compound & symmetry & system & theory & remark & result & experiment \\
\hline
alpha-cobalt(II) iodide & - & - & optB88-vdW & - & volume 28.1 Å³ per atom & - \\
L12 ScPt3 & Pm-3m & - & LAK & - & net moment 0.06 μB per atom & - \\
hexagonal rhenium diboride & - & - & revPBE+D3 & - & longitudinal speed of sound 7.63 km/s; transverse speed of sound 4.77 km/s; Debye temperature 751 K & Debye temperature 731 K (hexagonal ReB2 type, 295 K, from elastic constants, resonant ultrasound spectroscopy) \\
Zn2MoO4(TeO3) & P2_1 & - & revPBE & - & volume 15.8 Å³ per atom & volume 14.14 Å³/atom (293 K, diffraction) \\
kamiokite (Fe2Mo3O8) & - & - & HSE06+D3 & D3 may have made this false; in its own antiferromagnetic order & net moment 0.00 μB per atom & - \\
Zr2InC MAX phase & - & - & vdW-DF2 & - & energy of formation -0.60 eV per atom & - \\
KEuGeS4 & P2_1 & - & PBE+D3 & - & volume 25.1 Å³ per atom & volume 25.33 Å³/atom (167 K, diffraction) \\
Cs5P5Se12 & P-4 & - & LDA & - & lattice constant a 13.505 Å; lattice constant c 7.316 Å & a = 13.968, c = 7.546 Å (292 K, diffraction) \\
TmAu2 & I4/mmm & - & r2SCAN0 & - & lattice constant a 3.654 Å; lattice constant c 8.899 Å & a = 3.644, c = 8.896 Å (diffraction) \\
neodymium(III) telluride (Nd2Te3) & Pnma & on the r2SCAN+rVV10 structure & r2SCANh & 4f levels left out & computed band gap 0.54 eV & Nd2Te3 (phase not stated): band gap 0.8 eV \\
lithium azide (LiN3) & C2/m & - & HSE06 & - & bulk modulus 35 GPa & bulk modulus 19.1 GPa (equation of state) \\
silver indium telluride (AgInTe2) & I-42d & - & r2SCAN+D4 & - & volume 33.6 Å³ per atom & volume 33.02 Å³/atom (diffraction) \\
CaI2 & P-3m1 & - & rev-vdW-DF2 & - & volume 39.9 Å³ per atom & - \\
malayaite (CaSnSiO5) & - & on the r2SCAN+rVV10 structure & r2SCAN & of the electrons alone, at long wavelengths & refractive index 1.79; birefringence 0.0478 & refractive index 1.784 (malayaite, at 589 nm, single value given for biaxial mineral) \\
CdCl2 & R-3m & - & optB86b-vdW & - & energy of formation -1.28 eV per atom & formation enthalpy -389 kJ/mol (298 K) \\
Na2In2GeSe6 & Cc & - & r2SCAN0 & - & computed band gap 3.44 eV & band gap 2.47 eV (monoclinic) \\
L10 FePt & P4/mmm & - & PBEsol & - & energy of formation -0.19 eV per atom & formation enthalpy -45.9 kJ/mol (give or take 0.02) \\
cubic potassium manganese fluoride & - & - & r2SCAN+U & - & elastic constant C33 128 GPa; elastic constant C44 25.0 GPa; elastic constant C66 25.0 GPa & C44 25.6 GPa (cubic, single crystal, Brillouin scattering) \\
Na2Ti2Sb2O & I4/mmm & - & SCAN & - & lattice constant a 4.153 Å; lattice constant c 16.412 Å & a = 4.153, c = 16.56 Å (diffraction) \\
PrRu4P12 & Im-3 & - & optB86b-vdW & - & energy of formation -0.70 eV per atom & - \\
L12 LuPd3 & - & - & SCAN & - & lattice constant a 4.028 Å & a = 4.029 Å (diffraction) \\
scheelite-type strontium molybdate & I4_1/a & - & revTPSS & - & energy of formation -2.52 eV per atom & formation enthalpy -370.3 kcal/mol (298 K) \\
ulexite (NaCaB5O6(OH)6·5H2O) & - & - & revPBE & - & lattice constant a 6.916 Å; lattice constant b 9.378 Å; lattice constant c 13.282 Å; cell angle α 104.00 degrees; cell angle β 90.12 degrees; cell angle γ 113.17 degrees & - \\
L12 Pd3Sn & Pm-3m & - & SCAN & - & energy of formation -0.48 eV per atom & - \\